{"compound": "Mg5CdO6", "space_group": "C2/m", "system": "neutral Cd-on-Mg antisite (site 2 of 3), 36-atom cell", "method": "LAK", "calculated maximum gap around the Fermi energy [eV]": 3.410, "calculated energy gap between occupied and unoccupied states [eV]": 3.410}
{"compound": "MgZnO2", "space_group": "R-3m", "system": "neutral O interstitial, under -1.6% of biaxial strain in the (0001) plane ({111} on the underlying cubic axes), 28-atom cell", "method": "PBE", "calculated maximum gap around the Fermi energy [eV]": 2.640, "calculated energy gap between occupied and unoccupied states [eV]": 2.640, "lab value": "Mg0.5Zn0.5O (alloy): band gap = 4.5 eV (film, metastable solid solution)"}
{"compound": "ordered CdS₀.₅Se₀.₅", "space_group": "#115", "system": "Cl replacing Se, substitution level 1/8", "method": "PBE", "calculated maximum gap around the Fermi energy [eV]": 0.682, "calculated energy gap between occupied and unoccupied states [eV]": 0.000}
{"compound": "ordered Sn₀.₁₂₅Si₀.₈₇₅C", "space_group": "#6", "method": "GFN1-xTB (tight binding)", "calculated maximum gap around the Fermi energy [eV]": 2.163, "calculated energy gap between occupied and unoccupied states [eV]": 2.163}
{"compound": "O₆Pb₂TiZr", "space_group": "#99", "system": "N replacing O (next to 1 Ti and 1 Zr), with 8.33% nitrogen", "method": "PBEsol", "calculated maximum gap around the Fermi energy [eV]": 1.165, "calculated energy gap between occupied and unoccupied states [eV]": 0.000}
{"compound": "CsCu2I3", "space_group": "Cmcm", "method": "PBE", "calculated maximum gap around the Fermi energy [eV]": 2.056, "calculated energy gap between occupied and unoccupied states [eV]": 2.056}
{"compound": "PSi₁₅", "space_group": "#216", "method": "r²SCAN", "calculated maximum gap around the Fermi energy [eV]": 0.307, "calculated energy gap between occupied and unoccupied states [eV]": 0.000}
{"compound": "LiAuTe", "space_group": "Fddd", "method": "r²SCAN", "calculated maximum gap around the Fermi energy [eV]": 1.510, "calculated energy gap between occupied and unoccupied states [eV]": 1.510}
{"compound": "ordered Mg₀.₂₅Zn₀.₇₅O", "space_group": "#156", "system": "Sn replacing Zn (site 1 of 6), with 4.17% tin", "method": "PBEsol", "calculated maximum gap around the Fermi energy [eV]": 0.437, "calculated energy gap between occupied and unoccupied states [eV]": 0.000, "lab value": "Mg0.25Zn0.75O (alloy, P63mc): band gap = 3.83 eV (film, optical absorption)"}
{"compound": "HfTiO4", "space_group": "P21", "method": "PBE", "calculated maximum gap around the Fermi energy [eV]": 2.504, "calculated energy gap between occupied and unoccupied states [eV]": 2.504, "lab value": "HfTiO4 (orthorhombic, Pbcn): optical gap = 3.42 eV (film, as deposited, indirect allowed transition, XPS Hf:Ti 0.48:0.52, optical absorption)"}
{"compound": "In₂N₄ScY", "space_group": "#166", "system": "Hf replacing Sc, substitution level 1/4", "method": "optB88-vdW", "calculated maximum gap around the Fermi energy [eV]": 1.819, "calculated energy gap between occupied and unoccupied states [eV]": 0.000}
{"compound": "NiPS₃", "space_group": "#12", "method": "B3LYP", "calculated maximum gap around the Fermi energy [eV]": 2.885, "calculated energy gap between occupied and unoccupied states [eV]": 2.885, "maximum site-projected spin moment [Bohr magnetons]": 1.426, "lab value": "band gap = 1.6 eV, ordered moment = 1.05 μB (monoclinic layered honeycomb, for Ni, quoted from earlier experiment)"}
{"compound": "In4AlP5", "space_group": "Cm", "system": "neutral P vacancy (site 2 of 5), 30-atom cell", "method": "PBEsol", "remark": "doubtful: the moment doesn't fit the electron count, so bands are partly filled on this k-mesh", "calculated maximum gap around the Fermi energy [eV]": 0.405, "calculated energy gap between occupied and unoccupied states [eV]": 0.000, "lab value": "Al0.2In0.8P (P63mc): band gap = 1.8 eV (nanostructure, 300 K, broad cathodoluminescence peak assigned to the shell)"}
{"compound": "trigonal Br₉Cs₃Sb₂", "space_group": "#164", "system": "Mg replacing Sb, with 25% magnesium", "method": "HSEsol", "calculated maximum gap around the Fermi energy [eV]": 2.603, "calculated energy gap between occupied and unoccupied states [eV]": 0.051, "maximum site-projected spin moment [Bohr magnetons]": 0.109, "lab value": "undoped Br9Cs3Sb2 (layered vacancy-ordered perovskite, P-3m1): optical gap = 2.31 eV (powder, UV-vis reflectance)"}
{"compound": "InAlN2", "space_group": "P3m1", "system": "neutral In vacancy, 36-atom cell", "method": "BLYP", "calculated maximum gap around the Fermi energy [eV]": 0.733, "calculated energy gap between occupied and unoccupied states [eV]": 0.119, "lab value": "Al0.5In0.5N (alloy, wurtzite, P63mc): optical gap = 2.56 eV (film, sputtered on sapphire, degenerate n-type 10^20-10^21 cm-3, Burstein-Moss shifted)"}
{"compound": "AlAsInP", "space_group": "#160", "system": "Ge replacing P, at a (0001) biaxial strain of +3% (ordered structure's axes), site fraction 1/7", "method": "PBEsol", "calculated maximum gap around the Fermi energy [eV]": 0.729, "calculated energy gap between occupied and unoccupied states [eV]": 0.000}
{"compound": "GeSi5", "space_group": "P-3m1", "system": "Al substituting for Ge, 1 in 8", "method": "HSE06", "calculated maximum gap around the Fermi energy [eV]": 0.874, "calculated energy gap between occupied and unoccupied states [eV]": 0.000}
{"compound": "RuS₂", "space_group": "#58", "method": "r²SCAN", "calculated maximum gap around the Fermi energy [eV]": 0.969, "calculated energy gap between occupied and unoccupied states [eV]": 0.969, "lab value": "RuS2 (pyrite, Pa-3): band gap = 1.25 eV (n-type)"}
{"compound": "Sb2S3", "space_group": "C2/m", "method": "rev-vdW-DF2", "calculated maximum gap around the Fermi energy [eV]": 0.754, "calculated energy gap between occupied and unoccupied states [eV]": 0.754, "lab value": "Sb2S3 (orthorhombic): band gap = 1.7 eV (0 K, approximate)"}
{"compound": "4H-CSi", "system": "P replacing C (site 1 of 2), substitution level 1/16", "method": "RPBE", "calculated maximum gap around the Fermi energy [eV]": 1.113, "calculated energy gap between occupied and unoccupied states [eV]": 0.000, "lab value": "undoped CSi (4H, P63mc): band gap = 3.1 eV (298 K)"}
{"compound": "ordered Sc₀.₅In₀.₅N", "space_group": "#166", "system": "neutral Sc antisite on the In site, simulation box of 32 atoms", "method": "PBE0", "calculated maximum gap around the Fermi energy [eV]": 2.893, "calculated energy gap between occupied and unoccupied states [eV]": 2.893}
{"compound": "ordered Sn₀.₇₅Ge₀.₂₅O₂", "space_group": "#47", "system": "Ga replacing Sn (site 1 of 3), substitution level 1/6", "method": "LDA", "calculated maximum gap around the Fermi energy [eV]": 0.752, "calculated energy gap between occupied and unoccupied states [eV]": 0.000}
{"compound": "ordered Hg₀.₅Zn₀.₅S", "space_group": "#160", "system": "neutral S vacancy (next to 3 Hg and 1 Zn), simulation box of 28 atoms", "method": "HSE06", "calculated maximum gap around the Fermi energy [eV]": 2.362, "calculated energy gap between occupied and unoccupied states [eV]": 2.362}
{"compound": "CdZnTe2", "space_group": "P3m1", "system": "Tl substituting for Cd, 1 in 9", "method": "PBE", "calculated maximum gap around the Fermi energy [eV]": 0.268, "calculated energy gap between occupied and unoccupied states [eV]": 0.000}
{"compound": "BaO₃Zr", "space_group": "#140", "system": "neutral interstitial H atom, simulation box of 30 atoms", "method": "optB88-vdW", "calculated maximum gap around the Fermi energy [eV]": 3.325, "calculated energy gap between occupied and unoccupied states [eV]": 0.000, "lab value": "undoped BaO3Zr (Pm-3m): band gap = 4.97 eV (powder, 295 K, diffuse reflectance)"}
{"compound": "ordered Si₀.₅Ge₀.₅", "space_group": "#156", "system": "As replacing Ge (next to 3 Ge and 1 Si), substitution level 1/27", "method": "PBE", "calculated maximum gap around the Fermi energy [eV]": 0.482, "calculated energy gap between occupied and unoccupied states [eV]": 0.000, "lab value": "Si0.5Ge0.5 (alloy, amorphous): optical gap = 1.45 eV (film, hydrogenated a-Si,Ge:H, about 50 at.% Ge, glow discharge, Tauc plot)"}
{"compound": "RhS₄Sb", "system": "two-dimensional crystal", "method": "r2SCAN+D3(BJ)-ATM", "calculated maximum gap around the Fermi energy [eV]": 0.646, "calculated energy gap between occupied and unoccupied states [eV]": 0.377}
{"compound": "ordered ZnSe₀.₅Te₀.₅", "space_group": "#160", "system": "Sb replacing Se, substitution level 1/7", "method": "HSE06", "calculated maximum gap around the Fermi energy [eV]": 1.745, "calculated energy gap between occupied and unoccupied states [eV]": 0.000, "lab value": "undoped ZnSe0.5Te0.5 (alloy, F-43m): band gap = 2.12 eV"}
{"compound": "ordered Al₀.₇₅Ga₀.₂₅N", "space_group": "#221", "system": "O replacing N (next to 6 Al), substitution level 1/16", "method": "HSE06", "calculated maximum gap around the Fermi energy [eV]": 2.981, "calculated energy gap between occupied and unoccupied states [eV]": 0.000, "lab value": "Al0.75Ga0.25N (alloy, wurtzite, P63mc): band gap = 5.25 eV (film, 300 K, deep-UV photoluminescence)"}
{"compound": "AlAs₂Ga₂Sb", "space_group": "#8", "system": "Ge replacing As (next to 1 Al and 3 Ga), with 25% germanium", "method": "LDA", "calculated maximum gap around the Fermi energy [eV]": 0.335, "calculated energy gap between occupied and unoccupied states [eV]": 0.000}
{"compound": "LaRbS₂", "space_group": "#166", "method": "HSE06@PBE", "calculated maximum gap around the Fermi energy [eV]": 3.990, "calculated energy gap between occupied and unoccupied states [eV]": 3.990, "lab value": "LaRbS2 (R-3m): optical gap = 3.84 eV (at room temperature, from photoluminescence excitation spectra, on an Eu-doped single crystal)"}
{"compound": "HfZrSe4", "space_group": "P-3m1", "system": "Br substituting for Se (next to 3 Zr), under +1.5% of biaxial strain in the (0001) plane, 25% Br", "method": "HSE06", "remark": "doubtful: the moment doesn't fit the electron count, so bands are partly filled on this k-mesh", "calculated maximum gap around the Fermi energy [eV]": 0.210, "calculated energy gap between occupied and unoccupied states [eV]": 0.000, "net magnetic moment of the simulation cell (spin only) [Bohr magnetons]": 0.689, "maximum site-projected spin moment [Bohr magnetons]": 0.088}